First-principles data

Task: estimate the PBE result for a (110) slab of tetragonal Al2CoRu [P4/mmm, No. 123] (6.2 Å thick film).
Answer: work function φ 4.79 eV

Q: What does LDA give for a two-dimensional structure of rhombohedral MgGeSi2O6 [R3, No. 146] (1 ML)?
A: The energy of cleavage is 0.24 J/m2.

Task: estimate the PBEsol result for monoclinic CdZn2Mg4O7 [C2/m, No. 12].
Answer: electron effective mass m* 0.26 m₀

Task: estimate the PBE+D3(BJ) result for monoclinic ReMo3S8 [Cm, No. 8].
Answer: ΔHf -0.87 eV atom⁻¹

Task: estimate the PBEsol result for cubic TaCu3Se4 [P-43m, No. 215].
Answer: static dielectric constant κ 7.7

Task: estimate the LDA result for Mg3AlCd3 [Cm].
Answer: ρ_calc 5.272 g cm⁻³, average nearest-neighbor distance ⟨dNN⟩ 2.933 angstrom, length of lattice vector a 9.638 angstrom, lattice constant b 3.115 angstrom, length of lattice vector c 9.202 angstrom and conventional-cell β 94.61 deg

Task: estimate the PET-OMat-S (machine-learned potential) result for a (110) slab of B2 AlCo [Pm-3m, No. 221] (12.0 Å thick film).
Answer: surface energy σ 2.08 J/m2

Q: What does LDA give for a neutral missing molybdenum atom (v(Mo)) in 2H-MoS2 (24-atom simulation cell, +1% equibiaxial strain parallel to (0001)) (remark: doubtful: the moment doesn't fit the electron count, so bands are partly filled on this k-mesh)?
A: The calculated E_LUMO − E_HOMO is 0.000 eV.

Q: What does PBEsol give for a (11-20) slab of hexagonal FeTe [P6_3/mmc, No. 194] (8.0 Å thick film)?
A: The calculated E_gap is 0.00 eV.

Task: estimate the PBE result for a scandium-on-calcium substitution (Sc(Ca)) in C15 Pt2Ca (substitution level 1/8).
Answer: energy of substitution 0.21 eV

Q: What does PET-OMAD-S (machine-learned potential) give for hexagonal MoZrCS [P-6m2, No. 187]?
A: The ΔHf is -0.89 eV atom⁻¹.

Task: estimate the PBEsol result for a (010) slab of orthorhombic Si2As2O [Cmc2_1, No. 36] (6.3 Å thick film).
Answer: ionization potential (IP) 5.12 eV

Task: estimate the PBE+D3(BJ) result for a (001) slab of rock-salt AlAs [Fm-3m, No. 225] (7.9 Å thick film).
Answer: work function φ 4.78 eV

Task: estimate the LDA result for a two-dimensional structure of monoclinic PtSnSe4 [P2/m, No. 10] (1 ML).
Answer: calculated minimum direct band gap 1.144 eV

Task: estimate the PBEsol result for a (11-20) slab of rhombohedral ZnCdTe2 [R3m, No. 160] (6.6 Å thick film).
Answer: conduction band minimum below the vacuum level 3.72 eV

Q: What does r2SCAN give for rhombohedral Ga2TeSe [R3m, No. 160]?
A: The calculated E_gap is 0.70 eV.
When GaTe0.5Se0.5 (alloy, monoclinic, C2/m) is measured, the band gap is 1.8 eV (nanostructure, photoluminescence).

Q: What does PBE give for an iron-on-cobalt substitution (Fe(Co)) in orthorhombic PbCoNb [Imm2, No. 44] (doped with 12.5% iron and biaxially strained by +3% in the (110) plane)?
A: The calculated widest gap in the density of states around EF is 0.487 eV and the calculated E_LUMO − E_HOMO is 0.000 eV.

Task: estimate the LDA result for a two-dimensional structure of 1T-TiSe2 (4-layer-thick film).
Answer: mean density of states in a window of roughly ±0.2 eV centred on EF 0.326 states/eV per atom

Task: estimate the r2SCAN result for a (010)-oriented film of Ti2SiGe (≈7-Å-thick layer, indices in the ordered crystal's lattice basis).
Answer: work function φ 4.02 eV

Q: What does PET-OMAD-S (machine-learned potential) give for monoclinic PdSeS [P2_1/c, No. 14]?
A: The lowest ω_opt(Γ) (< 0 if imaginary) is 22.43 cm^-1.

Q: What does PBE0@PBE give for a (010) slab of monoclinic ZrO2 [P2_1/c, No. 14] (5.2 Å thick film)?
A: The calculated minimum direct band gap is 4.312 eV.
Experimentally, bulk ZrO2 (monoclinic, P21/c) has a smallest direct gap of 5.3 eV (electron energy loss spectroscopy).

Task: estimate the rSCAN result for A15 GaNb3.
Answer: mean density of states in a window of roughly ±0.4 eV centred on EF 1.218 states/eV per atom

Q: What does PW91 give for a (010) slab of monoclinic Zr2SiGe [P2_1/m, No. 11] (5.8 Å thick film)?
A: The mean density of states in a window of roughly ±0.2 eV centred on EF is 0.411 states/eV per atom.

Task: estimate the r2SCAN result for a neutral missing silicon atom (v(Si)) (site 6 of 12) in trigonal GeSi3 [P3m1, No. 156] (calculated in a cell of 48 atoms) (remark: doubtful).
Answer: total magnetic moment per cell 0.188 Bohr magnetons and largest atomic spin magnetic moment 0.029 Bohr magnetons